Calculated properties

Ba2Te3Cl (Cmmm)
functional: r2SCAN+rVV10
volume: 36.8 Å^3/atom

Na2CaCdSb2 (Pmc21)
functional: r²SCAN
volume: 28.0 Å^3/atom

LiCuAl2Se4 (Pc)
functional: r²SCAN
volume: 22.4 Å^3/atom

Mg2AlSbO6 (R3)
functional: r²SCAN
volume: 10.2 Å^3/atom

CaMg(CO₃)₂ (P2₁/c, monoclinic)
functional: r²SCAN
volume: 10.9 Å^3/atom
measured: CaMg(CO3)2 (R-3): volume = 10.67 Å³/atom (297 K, diffraction)

Ti2TaB6 (P6/mmm)
functional: GGA-PBE
volume: 8.8 Å^3/atom

LiSbS₂ (Cm, monoclinic)
functional: rev-vdW-DF2
volume: 21.0 Å^3/atom

Hf₂ReCu (Fm-3m, cubic)
functional: r²SCAN
volume: 17.1 Å^3/atom

CeGdAs (I4/mmm, tetragonal)
functional: r²SCAN
volume: 24.6 Å^3/atom

FeRh₃N (P4/mmm, tetragonal)
functional: GGA-PBE
volume: 12.5 Å^3/atom

YPtGe (I4₁md, tetragonal)
functional: r²SCAN
volume: 20.9 Å^3/atom

GdNiZn (Pnma, orthorhombic)
functional: GGA-PBE
volume: 18.3 Å^3/atom

Cs2CuF6 (Fm-3m)
functional: GGA-PBE
volume: 21.2 Å^3/atom
measured: volume = 19.41 Å³/atom (diffraction)

hexagonal LiSrPO₄
functional: r²SCAN
volume: 12.9 Å^3/atom

Sr₂LaN₂Cl (P-3m1, trigonal)
functional: HSE
volume: 21.3 Å^3/atom

CaPt(CN)2 (P21/m)
functional: r²SCAN
volume: 17.2 Å^3/atom

ordered Na₀.₅Li₀.₅TaO₃ (Pmn2₁, orthorhombic)
functional: r²SCAN
volume: 11.3 Å^3/atom

Th₂SiTe₂ (R-3m, rhombohedral)
functional: r2SCAN+rVV10
volume: 34.4 Å^3/atom

MoMnAs₂ (P6₃/mmc, hexagonal)
functional: r²SCAN
volume: 17.0 Å^3/atom

ordered Zr₁.₅Ti₁.₅BS₂ (P-6m2, hexagonal)
functional: r²SCAN
volume: 15.4 Å^3/atom

HfBr4 (P2/c), no spin
functional: GGA-PBE
volume: 41.8 Å^3/atom

Li₄CoFe₃O₈ (C2/m, monoclinic)
functional: r2SCAN+U
volume: 9.1 Å^3/atom

Ba₃TaSb₂As₃ (P6₃/mcm, hexagonal)
functional: r²SCAN
volume: 31.5 Å^3/atom

LuBiWO₆ (P-1, triclinic)
functional: HSE
volume: 13.3 Å^3/atom

FeVF₈ (P2₁, monoclinic)
functional: r2SCAN+U
volume: 14.0 Å^3/atom

ordered GeSe₀.₅S₀.₅ (R3m, rhombohedral)
functional: r2SCAN+rVV10
volume: 22.4 Å^3/atom

YPt2Ga2 (P4/nmm)
functional: r²SCAN
volume: 18.2 Å^3/atom

Li₂NiCu₅ (F222, orthorhombic)
functional: r²SCAN
volume: 11.5 Å^3/atom

bromide of Millon's base (Hg₂NBr)
functional: r2SCAN+D4
volume: 26.4 Å^3/atom

K₂Pt₃Au (Cmcm, orthorhombic)
functional: r²SCAN
volume: 20.3 Å^3/atom

CuNi(OH)₆ (P1, triclinic)
functional: r2SCAN+U+rVV10
volume: 6.7 Å^3/atom

Tl₂HgTiSe₄ (Fddd, orthorhombic)
functional: r2SCAN+rVV10
volume: 29.1 Å^3/atom